At the r2SCAN+rVV10 level, FeS (Cmme) shows a bulk modulus of 33 GPa. In the lab, FeS (P-62c) shows a bulk modulus of 73 GPa (300 K, compression data).
At the r2SCAN meta-GGA level, Al2PtCa (Cmcm, No. 63) shows a bulk modulus of 68 GPa.
According to r2SCAN meta-GGA, Ca3AsN (Pnma, No. 62) has a bulk modulus of 65 GPa.
At the r2SCAN meta-GGA level, CaSnO2S (P4mm) shows a bulk modulus of 96 GPa.
At the r2SCAN meta-GGA level, Al5Cr2Zr (I4/mmm, No. 139) shows a bulk modulus of 107 GPa.
At the r2SCAN meta-GGA level, LiBa2TcH6 (P-3m1) shows a bulk modulus of 40 GPa.
According to r2SCAN+U, Ce2NCl2F (Ibam, No. 72) has a bulk modulus of 68 GPa.
At the r2SCAN meta-GGA level, Ti2Hf (P6/mmm, No. 191) shows a bulk modulus of 105 GPa.
According to r2SCAN meta-GGA, B2 MgLa has a bulk modulus of 35 GPa.
According to r2SCAN meta-GGA, Sn2Ni21B6 (Fm-3m, No. 225) has a bulk modulus of 236 GPa.
At the r2SCAN meta-GGA level, Ru4Sr11O24 (I41/a, No. 88) shows a bulk modulus of 102 GPa.
According to r2SCAN meta-GGA, B6O (R-3m, No. 166) has a bulk modulus of 237 GPa. As measured, B6O (R-3m) has a bulk modulus of 243 GPa (polycrystal, 99% dense, pulse-echo ultrasound).